Computed values

HfZr3Pd2 (P4mm, No. 99)
functional: PET-OMat-S (machine-learned potential)
shear modulus (Hill average): 40.88 GPa
Young's modulus (Hill average): 110.1 GPa
elastic constant C11: 182.8 GPa
elastic constant C12: 92.22 GPa
elastic constant C13: 103.7 GPa
elastic constant C33: 126.6 GPa

TaIr2Cu (I4/mmm, No. 139), +1.6% biaxial strain in the (001) plane, other dimensions held
functional: PET-MAD-S 1.6 (machine-learned potential)
energy relative to the unstrained cell: 11.09 meV/atom
mean in-plane stress, positive in tension: 7.341 GPa

Cu2Ge (Fm-3m, No. 225)
functional: PET-OMat-S (machine-learned potential)
lowest optical phonon at the zone centre (negative if imaginary): 140.4 cm⁻¹

zircon-type LuVO4 (I41/amd), +1% uniaxial strain along [110]
functional: GGA-PBEsol
volume: 12.7 Å³ per atom
experiment: unstrained LuVO4 (I41/amd): volume = 12.80 Å³/atom (298 K, diffraction)

Fe3Se4 (Fd-3m), at 5 GPa
functional: HSE
remark: doubtful: the cell isn't fully relaxed
volume: 19.1 Å³ per atom
experiment: Fe3Se4 (C2/m) at ambient pressure: volume = 17.70 Å³/atom (diffraction)

YCu2Sn (I4/mmm), on the lattice of YRh2Sn
functional: vdW-DF2
computed band gap: 0.00 eV

Nb4GaSi (I422, No. 97)
functional: optB86b-vdW
remark: doubtful: it includes the strain energy of another functional's geometry
formation energy: -0.42 eV per atom

WTiMo2Te8 (Pmm2, No. 25), at 1 GPa
functional: r2SCAN+rVV10
longest distance from W to its first shell of neighbours: 2.724 Å
change in volume: -2.838 %